Computed values

Compound  Symmetry  System  measured  Theory  Remark  Highest zone-center phonon frequency [cm⁻¹]
CuBeO2  I-42d  -  -  MACE-MPA-0 (machine-learned potential)  without LO-TO splitting  647
wurtzite aluminum antimonide  -  under biaxial strain of -0.75% in the (10-10) plane  unstrained AlSb (F-43m): highest zone-centre phonon 319 cm⁻¹ (infrared reststrahlen reflectivity)  DFT-LDA  without LO-TO splitting  332
In3P2Sb  P3m1  -  In3P2Sb (alloy, F-43m): highest zone-centre phonon 295 cm⁻¹ (film, room-temperature Raman scattering)  GGA-PBEsol  without LO-TO splitting  310
zinc-blende SiGe  -  under biaxial strain of +1.6% in the (110) plane  Si0.5Ge0.5 (diamond-type random alloy, Fd-3m): highest zone-centre phonon 490 cm⁻¹ (film, 300 K, Raman scattering)  GGA-PBEsol  without LO-TO splitting  400
K8Te3Se  Pm-3m  -  -  PBE+D3(BJ)  without LO-TO splitting  149
ZnMg3O4  Cmmm  under biaxial strain of -3% in the (001) plane  -  rigid-ion Morse (force field)  without LO-TO splitting  746
tetragonal bismuth oxychloride  P4/nmm  ε_[110] = +4.5%, uniaxial  -  revPBE+D3(BJ)  without LO-TO splitting  477
CdPd2Li  Fm-3m  -  -  GGA-PBE  without LO-TO splitting  328